Calculated properties

| compound | space group | system | experiment | functional | remark | highest phonon wavenumber at q = 0 (without LO–TO splitting) [cm⁻¹] |
|---|---|---|---|---|---|---|
| AlRh<sub>3</sub>La<sub>2</sub> | No. 166 | - | - | PBEsol | without LO-TO splitting | 343 |
| Pt<sub>5</sub>Co<sub>6</sub>Ti | No. 65 | - | - | EAM (force field) | without LO-TO splitting | 294 |
| rock-salt americium phosphide | - | - | - | LDA | without LO-TO splitting | 229 |
| BaGe4O9 | P321 | -0.8% biaxial strain in the (11-20) plane | - | r2SCAN | without LO-TO splitting | 909 |
| nickel trialuminide | No. 47 | (001) plane strained biaxially by +0.8% | - | vdW-DF | without LO-TO splitting | 371 |
| Pd2Pt13 | P-1 | - | - | EAM (force field) | without LO-TO splitting | 186 |
| tricalcium aluminate | No. 139 | - | - | rigid-ion Morse (force field) | without LO-TO splitting | 786 |
| IGZO | No. 160 | - | - | PBEsol | without LO-TO splitting | 625 |
| PtCaBa | No. 129 | - | - | r2SCAN | without LO-TO splitting | 228 |
| CuNb<sub>8</sub> | No. 139 | - | - | PBEsol | without LO-TO splitting | 217 |
| Ru<sub>4</sub>Zr<sub>2</sub>HfGe<sub>4</sub> | No. 71 | - | - | PBEsol | without LO-TO splitting | 308 |
| Ag<sub>3</sub>Au<sub>2</sub>Pt<sub>4</sub> | No. 12 | - | - | PBEsol | without LO-TO splitting | 183 |
| AlB<sub>2</sub>N<sub>2</sub>P | No. 156 | - | - | PET-OMAD-S (machine-learned potential) | without LO-TO splitting | 1092 |
| trigonal selenium | - | - | highest zone-centre phonon = 237 cm⁻¹ (Raman-active A1 mode) | vdW-DF2 | without LO-TO splitting | 189 |
| TiAsO<sub>4</sub>F | No. 12 | - | - | SevenNet-0 (machine-learned potential) | without LO-TO splitting | 939 |
| MnBaSb | No. 129 | - | - | SevenNet-0 (machine-learned potential) | not the ground state; without LO-TO splitting | 151 |
| SrSi<sub>4</sub>O<sub>9</sub> | No. 188 | - | - | SevenNet-l3i5 (machine-learned potential) | without LO-TO splitting | 1129 |
| HgCd<sub>4</sub>Te<sub>2</sub>Se<sub>3</sub> | No. 8 | - | - | Stillinger-Weber (force field) | without LO-TO splitting | 242 |
| Ta<sub>4</sub>Sn<sub>4</sub>TeSe<sub>3</sub> | No. 107 | - | - | rVV10 | without LO-TO splitting | 184 |
| Cs<sub>3</sub>TaO<sub>4</sub> | Imm2 | - | - | PET-MAD-S 1.6+D3(BJ) (machine-learned potential) | without LO-TO splitting | 840 |
| Al<sub>5</sub>P<sub>2</sub>Sb<sub>3</sub> | No. 44 | - | - | MACE-MPA-0 (machine-learned potential) | without LO-TO splitting | 387 |
| Cr<sub>3</sub>Nb<sub>3</sub>Ge<sub>2</sub> | No. 155 | - | - | PET-OMat-S (machine-learned potential) | without LO-TO splitting | 272 |
| Ga<sub>3</sub>AlS<sub>4</sub>Cl<sub>4</sub> | No. 8 | - | - | PET-OMAD-S+D3(BJ) (machine-learned potential) | without LO-TO splitting | 537 |
| PbTiSr<sub>2</sub>O<sub>6</sub> | No. 148 | - | - | r2SCAN | without LO-TO splitting | 744 |